DFT results

rhombohedral Hf3Sc2Li2N6 (R-3m) by r2SCAN -> mean atomic volume 11 Å³ per atom
tetragonal SnPbCs4Ge2 (I-4) by r2SCAN+rVV10 -> enthalpy of formation -0.4 eV/atom
trigonal ordered Ac2Te0.5Se0.5S2 (P-3m1) by r2SCAN+rVV10 -> mean atomic volume 32 Å³ per atom
Zn4GaAlAs2Se4 (C222) by G0W0 with spin-orbit coupling -> computed energy gap 2.2 eV
WOS (R3m) by r2SCAN+D4 -> sliding energy barrier 1.50 meV/Å², interlayer slip barrier (harder-to-shear interface if there are two) 1.50 meV/Å²
monoclinic Ge3As2P (C2/m) by HSE06 -> computed energy gap 1.0 eV
tetragonal Ta2Hf4AlN8 (I4/mmm) by r2SCAN -> enthalpy of formation -1.6 eV/atom
monoclinic Mn11Na4O24 (C2/m) by r2SCAN+U -> bulk modulus B0 68 GPa
monoclinic TiSi2O6 (C2) by G0W0 with the Bethe-Salpeter equation (from r2SCAN) -> computed G0W0+BSE optical gap 5.32 eV, lowest direct excitonic transition energy from G₀W₀ and the Bethe–Salpeter equation 5.40 eV, computed electron–hole binding energy counted in the optical gap E_opt 2.39 eV
tetragonal BeZn2HgTe4 (P-42m) by G0W0 with spin-orbit coupling -> computed energy gap 1.7 eV
orthorhombic Be3SeS2 (Pmc21), point defect H(i) by r2SCAN, against HSE06's band edges -> donor ionization energy ΔED from the conduction band edge 2.54 eV, acceptor ionization energy 1.32 eV, ionization energy of the deepest defect level, measured from the nearer band edge 1.32 eV, ΔE_form(H_i, q = +1) at the VBM 1.41 eV
SrCdAs2 (Pnma) by r2SCAN+rVV10 -> shear modulus μ 31 GPa, tensile modulus 77 GPa
cubic ZnCo2W (Fm-3m), (111)-oriented surface by r2SCAN -> surface energy per unit area 2.9 J/m²
triclinic Ti2FeNiO6 (P1) by r2SCAN+U -> shear modulus μ 79 GPa, tensile modulus 207 GPa
triclinic C6H8O2N2S (P-1) by r2SCAN+rVV10 -> mean atomic volume 9 Å³ per atom; vs experiment: volume = 10.24 Å³/atom (295 K, diffraction)
rhombohedral MnZnCa3O6 (R-3c) by r2SCAN -> computed energy gap 3.0 eV
tetragonal CuKGeP2 (I-4m2) by HSE06 -> computed energy gap 0.0 eV
triclinic Ga7MnAg8O8SeS7 (P1) by r2SCAN (remark: the magnetic order is undecided) -> maximum local moment m_max 3.35 μB, magnetization 0.08 T, min(E_non-FM) − EFM 0.0 meV per magnetic atom
monoclinic MgCaBa3Si2N6 (Cc) by HSE06 -> computed energy gap 2.9 eV
orthorhombic Fe4Nd2Ba2O11 (Cmmm), (201)-oriented surface by r2SCAN+U -> surface energy per unit area 1.2 J/m²
monoclinic ordered ZnGeAs0.5P1.5 (C2) by r2SCAN -> crystal density 4.49 g/cm3, decomposition energy (negative if stable) 4 meV atom⁻¹, cohesive energy of the solid 3.24 eV/atom
monoclinic TaErCa2O6 (Pc), (010)-oriented surface, against: GaAs by r2SCAN (remark: 4f levels left out) -> ionization potential (semilocal DFT) 6.47 eV, electron affinity (semilocal DFT) 1.46 eV
orthorhombic RhPO4 (Cmcm), (011)-oriented surface by r2SCAN -> surface energy per unit area 1.4 J/m²
hexagonal AgPd3 (P63/mmc) by r2SCAN -> mean atomic volume 15 Å³ per atom